At the AM05 level, NiAl in Cmcm shows a density of states within about 0.2 eV of the Fermi level of 0.424 states/eV per atom and a mean Fermi velocity of 6.052 10⁵ m/s.

According to WC, LiMoOsIn in F-43m, cubic has a volume of 15 Å³ per atom.

At the HSE06 hybrid DFT level, brookite (titanium dioxide) (+4.5% shear strain between [100] and [001]) shows a calculated smallest direct gap of 3.925 eV, an energy relative to the unstrained cell of 7.486 meV/atom and a shear stress of 5.031 GPa. Experimentally, unstrained TiO2 (brookite, Pbca) has a band gap of 3.2 eV (approximate).

At the r²SCAN+D4 level, InGaSSe in R3m (-1% biaxial strain in the (0001) plane) shows an energy relative to the unstrained cell of 1.750 meV/atom and a mean in-plane stress, positive in tension of -1.098 GPa.

At the HSE06 hybrid DFT level, SrPbFeNbO6 in F-43m, cubic (remark: not the ground state) shows a mean distance from Pb to its 12 nearest neighbours of 2.814 Å.

At the DFT-LDA level, RuO2 (ruthenium dioxide) in P4_2/mnm, tetragonal (+2% biaxial strain in the (110) plane) shows a volume of 10 Å³ per atom. When unstrained RuO2 (P42/mnm) is measured, the volume is 10.45 Å³/atom (diffraction).

According to rVV10, LuFClI in R3m, rhombohedral has a volume of 24 Å³ per atom.

At the HSE06 hybrid DFT level, LiAg3 in Pm-3m shows a volume of 17 Å³ per atom.

According to SevenNet-l3i5 (machine-learned potential), Li2RuIn in F-43m (remark: without LO-TO splitting) has a top optical phonon of 320 cm⁻¹.

According to r²SCAN+D4, BaHBrCl in Pm, monoclinic (-1% biaxial strain in the (001) plane) has an energy relative to the unstrained cell of 0.766 meV/atom and a mean in-plane stress, positive in tension of -0.477 GPa.

According to DFT (PBEsol), ordered AgGaSe0.5S0.5Te in C2, monoclinic has a volume of 26 Å³ per atom.

At the MACE-MPA-0 (machine-learned potential) level, BaPtSn2 in R-3m, rhombohedral shows a volume of 29 Å³ per atom.

According to OFR2, Pt5Ni in P4/mmm, tetragonal (remark: doubtful) has a net moment of 0.2 μB per atom.

At the r2SCAN meta-GGA level, Fe3Cu4Ga in P4/mmm, tetragonal shows a density of states within about 0.2 eV of the Fermi level of 0.632 states/eV per atom, a spin polarisation near the Fermi level of -50.80 % and a largest spin moment on one atom of 3.061 μB.

At the r²SCAN+rVV10 level, SnReS4 in Cm, monoclinic shows a density of 5.889 g/cm³, a mean distance to the nearest neighbour of 2.425 Å, a lattice constant a of 12.21 Å, a lattice constant b of 3.291 Å, a lattice constant c of 6.199 Å and a β of the conventional cell of 101.3 °.

At the HISS level, YSbO4 in I4_1/a, tetragonal (remark: doubtful: the cell is unstable against strain in DFT) shows a shear modulus (Hill average) of 54.71 GPa, a Young's modulus (Hill average) of 146.6 GPa, an elastic constant C11 of 287.0 GPa, an elastic constant C12 of 131.9 GPa, an elastic constant C13 of 78.93 GPa and an elastic constant C33 of 235.6 GPa.

At the SG4 level, Nb4VMo in P-3m1 shows a density of states within about 0.2 eV of the Fermi level of 1.304 states/eV per atom.

According to r²SCAN-L, L12 titanium trialuminide has a calculated band gap of 0.0 eV. When TiAl3 (phase not stated) is measured, the band gap is 0 eV (metallic, no gap).

According to MACE-MPA-0 (machine-learned potential), CoIn in Pm-3m, cubic (remark: without LO-TO splitting) has a top optical phonon of 181 cm⁻¹.

At the BEEF-vdW level, Rb2PbZnF6 in Fm-3m (on the lattice of Rb2CdZnF6) shows a calculated band gap of 4.2 eV.

At the revTPSS level, Ga5AlAs4Sb2 in P3m1, trigonal (remark: doubtful: it includes the strain energy of another functional's geometry) shows an energy of formation of -0.2 eV per atom.

According to MACE-MPA-0 (machine-learned potential), GaBiO4 in Cmmm, orthorhombic has a lowest optical phonon at the zone centre (negative if imaginary) of 116.2 cm⁻¹.

According to DFT-LDA, ZrV3C4 in Pm-3m, cubic (on the lattice of TaV3C4) has a density of states within about 0.2 eV of the Fermi level of 0.508 states/eV per atom.

At the BEEF-vdW level, Ag2ZnSiS2Se2 in Fmm2, orthorhombic shows a volume of 24 Å³ per atom.